At the rVV10 level, InAl$_{3}$Te$_{2}$S$_{2}$ [#8] shows a volume per atom of 27.9 Å^3/atom.

According to PET-MAD-S 1.6 (machine-learned potential), AgSi$_{2}$As$_{3}$ [#9] has a volume per atom of 22.4 Å^3/atom.

According to PBEsol, Zr$_{2}$TaNb$_{3}$N$_{2}$ [#74] has a volume per atom of 15.0 Å^3/atom.

At the r²SCAN-L level, Zr$_{5}$NbPt$_{2}$ [#115] shows a volume per atom of 19.8 Å^3/atom.

At the vdW-DF-cx level, AlIn$_{2}$N$_{2}$P [#44] shows a volume per atom of 17.0 Å^3/atom.

According to r2SCAN, TaCr$_{5}$ [#65] has a volume per atom of 12.5 Å^3/atom.

At the PBEsol level, AgGa$_{4}$Al$_{3}$ [#12] shows a volume per atom of 17.3 Å^3/atom.

At the r2SCAN level, Ba2Ta5Nb3O12 [Fmmm] shows a volume per atom of 13.0 Å^3/atom.

At the r2SCAN level, Pb6S2TeSe3 [C2] shows a volume per atom of 29.4 Å^3/atom.

According to GFN1-xTB (tight binding), Nb$_{6}$SeS [#200] has a volume per atom of 18.9 Å^3/atom.

In experiments on Cu2O (Pn-3m), the volume is 12.97 Å³/atom (diffraction). At the rigid-ion Morse (force field) level, cuprite Cu$_{2}$O shows a volume per atom of 13.0 Å^3/atom.

According to r2SCAN, Ni4Pd3Al [Fmmm] has a volume per atom of 12.6 Å^3/atom.

According to MACE-MPA-0 (machine-learned potential), SrTeSe [Cc] has a volume per atom of 33.7 Å^3/atom.

At the PET-OMat-S (machine-learned potential) level, Ni2AuZn [I4/mmm] shows a volume per atom of 13.2 Å^3/atom.

At the r²SCAN+SOC level, AuAlSeS [#8] shows a volume per atom of 21.0 Å^3/atom.

According to PBEsol, AgCu$_{2}$Al [#99] has a volume per atom of 13.5 Å^3/atom.